Computed values

[PBEsol+DMFT at 600 K, paramagnetic] orthorhombic TlCuMnS2 in Cccm, No. 66, double counting: following, kelvin: 600: paramagnetic DMFT band gap = 1.2 eV, largest persistent on-site moment along one axis in the paramagnetic DMFT solution = 4.6 μ_B, maximum DMFT instantaneous local moment √⟨m_z²⟩ = 4.66 μ_B
[DFT-r2SCAN] monoclinic Lu2ZrSeS4 in Cm, No. 8: average volume per atom = 24.9 Å3/atom
[DFT-PBE] tetragonal lithium bifluoride (LiHF2) in I-42d, No. 122: formation enthalpy = -2.31 eV/atom; vs lab value: LiHF2 (R-3m): formation enthalpy -938.05 kJ/mol
[DFT-r2SCAN] Cu2NiO3 in C2/m: ρ = 6.72 g/cm³, E_coh per atom = 4.30 eV/atom
[r2SCAN+rVV10] monoclinic AgPbSbSe3 in Cm, No. 8: ρ = 7.28 g/cm³, E_coh per atom = 3.21 eV/atom
[r2SCANh] dolomite-type BaTi(BO3)2 in R-3: calculated min. direct gap = 3.91 eV, ρ = 4.20 g/cm³, energy above the convex hull of competing phases = -7 meV atom⁻¹
[r2SCAN+rVV10] SrAgBi in P63/mmc: incompressibility = 44 GPa
[DFT-r2SCAN] monoclinic K2Ag4S3 in C2/m, No. 12: average volume per atom = 22.9 Å3/atom; vs lab value: volume 22.82 Å³/atom (diffraction)
[r2SCAN+U] monoclinic MnTaO3F in Pc, No. 7: average volume per atom = 12.1 Å3/atom
[r2SCAN+rVV10] tetragonal Na3MnNH2 in P4/nmm, No. 129: net magnetization = 0.00 μB/atom
[r2SCAN+U] monoclinic NaCoF4 in P21/c, No. 14: current spin polarization P (maximized over direction) = 0.0 %, maximum altermagnetic spin splitting = 0.00 eV, mean altermagnetic spin-splitting energy ⟨ΔE⟩ = 0.000 eV, energy of the lowest non-altermagnetic order relative to the lowest altermagnetic order = -0.3 meV per magnetic atom
[r2SCAN+U] tetragonal KMnCl2F in P4/mmm, No. 123: site magnetic moment (max.) = 4.11 μ_B, spontaneous magnetization = 0.00 T, energy gain of the FM state over the most stable alternative spin configuration = -38 meV per magnetic atom
[DFT-r2SCAN] tetragonal EuVO2N in P4/mmm, No. 123: average volume per atom = 11.2 Å3/atom
[DFT-PBE] monoclinic Na4MoO5 in C2/c, No. 15: formation enthalpy = -1.88 eV/atom
[r2SCANh] CuFeO(PO4) in C2/c: site magnetic moment (max.) = 4.02 μ_B, spontaneous magnetization = 0.00 T, energy gain of the FM state over the most stable alternative spin configuration = -57 meV per magnetic atom
[DFT-r2SCAN] trigonal potassium phosphide (K3P) in P-3c1, No. 165: ε∞ (r2SCAN) = 5.97